Calculated properties

sulvanite Cu3S4V by optB86b-vdW → a-axis lattice constant 5.359 Å [expt.: a = 5.398 Å (cubic)]
monticellite (CaMgO4Si) (space group Pnma) by r2SCAN+rVV10 → a-axis lattice constant 11.040 Å, lattice parameter b 6.350 Å, c 4.804 Å [expt.: a = 11.11, b = 6.389, c = 4.828 Å (diffraction, on the paper's own axes)]
tetragonal O4PTb by rVV10 → a-axis lattice constant 6.974 Å, c 6.131 Å [expt.: a = 6.931, c = 6.061 Å (diffraction)]
Ba3GeS5 (space group Pnma) by r2SCANh → a-axis lattice constant 12.099 Å, lattice parameter b 9.586 Å, c 8.669 Å [expt.: a = 12.053, b = 9.55, c = 8.598 Å (296 K, diffraction, on the paper's own axes)]
Nb2O15Pb2Se4 (space group C2/c) by HSE06+D3 → a-axis lattice constant 26.422 Å, lattice parameter b 6.966 Å, c 7.635 Å, angle β between lattice vectors a and c 94.35 degrees
O4Os (space group C2/c) by r2SCAN+D4 → a-axis lattice constant 9.277 Å, lattice parameter b 4.398 Å, c 8.441 Å, angle β between lattice vectors a and c 116.56 degrees
fluorite O2Tb, 4f electrons in the valence by DFT-PBE → a-axis lattice constant 5.318 Å [expt.: a = 5.22 Å (fluorite type)]
ZnB12O14(OH)10 (space group P21/c) by optB88-vdW → a-axis lattice constant 11.532 Å, lattice parameter b 8.573 Å, c 8.695 Å, angle β between lattice vectors a and c 102.68 degrees